r2SCAN+U run on FeMnO₂ (Pmc2₁) finished: formation energy = -1.67 eV per atom
PBEsol+U+V (U and V by linear response) run on MnRa₂Cl₆ (R3̄), element: Mn finished: maximum atomic moment m_max within PBEsol+U+V = 4.46 Bohr magnetons
r2SCAN+rVV10 run on BiBe₃Ni₅Te (P4/nmm) finished: volumetric mass density = 8.06 g/cc, atomization energy per atom = 4.40 eV per atom, density of states at the Fermi level = 0.41 per eV per atom
HSE06 hybrid DFT run on Rb2Ag2SnTe4 (Fmm2) finished: formation energy = -0.61 eV per atom
r2SCAN+U run on Mn₂BiNaO₆ (R3) finished: formation energy = -1.71 eV per atom
r2SCAN meta-GGA run on Ni₄Co₉Fe₂Gd₃ (P6/mmm) finished: total magnetic moment per atom = 0.01 μB/atom
r2SCAN meta-GGA run on KSi₂As₃ (C2/m) finished: formation energy = -0.31 eV per atom
r2SCAN meta-GGA run on Nb₂NdCsO₇ (P4/mmm) finished: volume = 15.6 A^3/atom [expt.: Nb2NdCsO7 (Pmc21): volume = 15.13 Å³/atom (diffraction)]